Calculated properties

compound, space group, case, measured, functional, remark, result
Mg4SeO3, "Pm-3m, cubic", -, -, PBEsol+D3, doubtful: the cell and its end members may not have kept one structure, mixing energy relative to MgO and MgSe in the Fm-3m structure 520.4 meV/atom
CoNi2Al3, P4/mmm, -, -, r2SCAN, without LO-TO splitting, highest Γ-point phonon frequency 387 cm-1
Cd2TiSe2S2, "Fmm2, orthorhombic", -, -, r2SCAN, -, volume 27.5 Å³/atom
Mg2BiSbO6, "R-3, rhombohedral", -, -, LDA, -, theoretical energy band gap 2.52 eV
InAl2P3, "Imm2, orthorhombic", pressure: 1 GPa, -, DD-RSH-CAM, -, theoretical energy band gap 2.26 eV
ordered Rb0.6Li0.4I, "Immm, orthorhombic", -, -, r2SCAN+D3(BJ)-ATM, -, theoretical minimum direct band gap 4.302 eV
Ni2PdSn, "P4/mmm, tetragonal", -, -, PET-OMat-S (machine-learned potential), -, isotropic shear modulus μ (Hill approximation) 63.40 GPa; VRH-averaged elastic modulus E 167.8 GPa; maximum zone-centre phonon frequency ω_max of the modelled cell 244.4 cm-1; polycrystalline Poisson's ratio ν (Hill average) 0.323; longitudinal acoustic velocity (polycrystalline average) 4.916 km s⁻¹; shear sound speed (polycrystalline) 2.513 km s⁻¹
2H-tantalum disulphide, -, "+3% [11-20] uniaxial strain, lateral dimensions fixed", "unstrained TaS2 (2H, P63/mmc): highest zone-centre phonon 400 cm⁻¹ (Raman spectroscopy)", HSE06+D3(BJ), without LO-TO splitting, highest Γ-point phonon frequency 418 cm-1
In2Si2O7 (indium pyrosilicate), "P21/c, monoclinic", -, -, PBEsol, -, static dielectric constant κ 9.6
thortveitite (scandium pyrosilicate), "C2/m, monoclinic", (100) in-plane biaxial strain of -1.5%, unstrained Sc2Si2O7 (C2/m): volume 11.47 Å³/atom (diffraction), PET-OMat-S (machine-learned potential), -, volume 11.6 Å³/atom
ordered YSc0.5In0.5N2, "Pmm2, orthorhombic", -, -, PBEsol, -, volume 13.1 Å³/atom
D019 Fe3Ga, -, +0.8% [0001] uniaxial strain, -, PBEsol, -, a-axis lattice constant 5.085 Å; c lattice constant 4.145 Å; density 8.489 g/cm3; average nearest-neighbor distance 2.467 Å; minimum first-shell distance around Fe 2.441 Å; longest center-to-vertex distance in the Fe coordination polyhedron 2.644 Å
CsRb2InI6, "R3, rhombohedral", -, -, PET-MAD-S 1.6+D3(BJ) (machine-learned potential), -, lowest zone-center optical phonon frequency (negative if imaginary) 28.29 cm-1
Ca2Ti2SnO8, "C2/m, monoclinic", -, -, PBEsol, -, mean electronic dielectric constant ε∞ 4.402; zero-frequency electronic refractive index (directional average) 2.098
Al2BP2As, "P3m1, trigonal", (0001) in-plane biaxial strain of -0.5%, -, PBEsol, -, strain energy 0.576 meV/atom; average in-plane stress (σxx + σyy)/2 (tensile > 0) -0.996 GPa
MgTiPtCu, F-43m, -, -, HSE06, -, volume 15.1 Å³/atom